| crystal | space group | system | theory | remark | result | measured |
|---|---|---|---|---|---|---|
| Cd-Bi compound CdBi2 | I4122 | - | r²SCAN | doubtful | mean density of states in a window of roughly ±0.2 eV centred on EF 0.089 states/eV per atom | - |
| Bi2O2Se | I4/mmm | -1.5% uniaxial strain along [001] | GGA-PBEsol | - | strain energy 1.553 meV/atom; uniaxial stress (tension positive) -1.659 GPa | - |
| scandium copper indium oxide ScCu2InO4 | P-3m1 | -3% (0001) biaxial strain | GGA-PBE | - | electron effective mass m* 0.47 m₀ | - |
| wurtzite BeS | P63mc | - | MACE-MPA-0 (machine-learned potential) | - | V/N 14.7 Å³ per atom | - |
| Co-Ag-Al compound Co5Ag6Al | P3m1 | - | BLYP | - | mean density of states in a window of roughly ±0.4 eV centred on EF 0.793 states/eV per atom; spin polarization around the Fermi energy -62.74 %; maximum local spin moment 1.755 μ_B | - |
| zirconium vanadium ruthenium silicide ZrVRuSi2 | I-4m2 | - | GGA-PBEsol | - | volumetric mass density 6.576 g/cm3; average nearest-neighbor distance ⟨dNN⟩ 2.465 Å; lattice constant a 3.796 Å; lattice constant c 10.50 Å; average Ru-site bond length (8 nearest neighbors) 2.544 Å | - |
| rubidium chromium bromide Rb3CrBr6 | I4/mmm | at 8 GPa | LDA+U | - | maximum local spin moment 2.965 μ_B | - |
| beryllium gallium oxide BeGa2O4 | P21/m | (001) in-plane biaxial strain of +3.6%, no out-of-plane cell relaxation | WC | - | theoretical direct band gap 2.312 eV | - |
| Sb2Sr2ZnFe2O8 | I4/mmm | - | r²SCAN+rVV10 | - | net spin moment 0.45 μ_B/atom | - |
| Al3SbAs2 | Imm2 | - | PET-OMat-S (machine-learned potential) | - | E_f -0.35 eV/atom | - |
| rock salt lanthanum antimonide | Fm-3m | +2% (001) biaxial strain | vdW-DF2 | - | V/N 39.5 Å³ per atom | unstrained LaSb (Fm-3m): volume = 34.17 Å³/atom (diffraction) |
| CsPbCl3 | R3m | - | SevenNet-l3i5 (machine-learned potential) | - | V/N 37.8 Å³ per atom | CsPbCl3 (Pm-3m): volume = 35.22 Å³/atom (diffraction) |
| Tm-Fe-Al compound TmFe6Al6 | Immm | - | GGA-PBE | - | V/N 14.0 Å³ per atom | - |
| Ir-Ag-Ni-Al compound IrAgNiAl9 | P4mm | - | DFT-LDA | - | E_f -0.21 eV/atom | - |
| copper gallium tungsten oxide CuGaW2O8 | P2 | - | r²SCAN | - | V/N 10.7 Å³ per atom | - |
| antimony tritelluride (Sb2Te3) | R-3m | - | r²SCAN+D3(BJ) | - | theoretical bandgap energy 0.00 eV | band gap = 0.3 eV (tetradymite, 298 K) |